Computed values

Compound  Symmetry  Case  Method  Remark  Result  experiment
InGa3P2Sb2  Fmm2  -  vdW-DF2  doubtful: it includes the strain energy of another functional's geometry  formation energy -0.1 eV per atom  -
monoclinic GaTe  C2/m, No. 12  ultrathin sheet, 2L  r2SCAN+D3(BJ)  -  electron effective mass 0.26 electron masses  -
S5 Sb8 Te7  -  ultrathin sheet  DFT-r2SCAN  -  electron effective mass 0.16 electron masses  -
C3 Ta2 Ti1  C2/m, No. 12  O-on-C substitution (O_C) (next to 6 Ta), -0.75% biaxial strain in the (11-20) plane (cubic {110}), 1 in 12 substituted  r2SCAN+rVV10  doubtful: it includes the strain energy of another functional's geometry  substitution energy -2.2 eV  -
chalcopyrite CuAlTe2  -  (110) face, slab thickness = 8.5 Å  DFT-HSE06  -  theoretical smallest direct gap 2.003 eV  bulk CuAlTe2 (I-42d): band gap 2.06 eV (approximate)
SnSi2Ge3  I-4m2  -  GLLB-SC  -  theoretical smallest direct gap 0.508 eV  -
Al5 In3 P8  Cm, No. 8  Ge-on-P substitution (Ge_P) (site 8 of 8), sublattice concentration 1/16  DFT-PBEsol  -  theoretical widest gap near the Fermi level 0.839 eV; theoretical gap between filled and empty levels 0.000 eV  -
β-Si3N4  -  (0001) face, slab thickness = 4.4 Å  PBE+D3  -  electron affinity 4.4 eV  Si3N4 (amorphous): electron affinity 2.1 eV
wurtzite CdTe  P63mc, No. 186  neutral native Cd interstitial (Cd_i), 36-atom simulation cell  DFT-r2SCAN  -  largest shift of a host atom 0.125 Å  -
zinc-blende AlAs  F-43m  -  DFT-PBEsol  -  lattice constant a 5.685 Å  a = 5.661 Å (zincblende, 298 K)
orthorhombic NiGe  Pnma, No. 62  -  DFT-PBE  doubtful: it includes the strain energy of another functional's geometry  formation energy -0.3 eV per atom  -
Hf1 N2 Ti1  P-6m2, No. 187  -  PET-MAD-S 1.6 (machine-learned potential)  without LO-TO splitting  highest zone-center phonon 682 cm⁻¹  -
skippenite (Bi2Se2Te)  R-3m, No. 166  ultrathin sheet, 3L  HSE06@PBE  -  theoretical band gap 1.1 eV  bulk Bi2Se2Te (alloy, R-3m): band gap 0.25 eV (ARPES at 10-80 K)
CdZn2Se3  P63mc  (10-10) surface, 10.6 Å film  DFT-r2SCAN  -  ionization energy 5.8 eV  -
Ge1 Mn3  Pm-3m, No. 221  neutral Mn vacancy (V_Mn), 32-atom simulation cell  DFT-PBEsol  -  mean outward shift of the defect site's first shell of neighbours -0.016 Å; largest shift of a host atom 0.033 Å  -
Ca1 O3 Zr1  P3m1, No. 156  (11-20) face, slab thickness = 3.5 Å  HSE06@PBE  -  theoretical band gap 5.2 eV  -
Cd1 Se2 Zn1  R3m, No. 160  neutral Se vacancy (V_Se) (next to 3 Cd and 1 Zn), biaxially strained by +2% in the (0001) plane ({111} in cubic notation), cell of 28 atoms  DFT-PBEsol  -  mean outward shift of the defect site's first shell of neighbours -0.351 Å; largest shift of a host atom 0.661 Å  -
As3 In4 Sb1  P-43m, No. 215  Cd-on-In substitution (Cd_In), with 25% cadmium  DFT-PBEsol  -  theoretical gap between filled and empty levels 0.000 eV  -
Al1 As1 Ga1 In2 P3  Amm2, No. 38  -  GW (G0W0 from PBEsol)  -  theoretical band gap 1.4 eV  -
BaC2N2S2  C2/c  neutral N vacancy, 28-atom cell, from the pure elements  DFT-r2SCAN  -  formation energy 3.6 eV  -
Mg5AgAuZn5  Pm  -  DFT-PBE  -  volume 18 Å³ per atom  -
H2CdO2  P-3m1  sheet, 2 layers  HSE06@PBE  -  electron affinity 2.0 eV  -
N4 Nb1 Ti2 Zr1  R3m, No. 160  (11-20) face, slab thickness = 7.7 Å  DFT-r2SCAN  doubtful: it includes the strain energy of another functional's geometry  surface energy 2.7 J/m²  -
Pb3SeTe2  P-3m1  (10-10) surface, 15.8 Å film  DFT-PBE  -  ionization energy 4.6 eV  -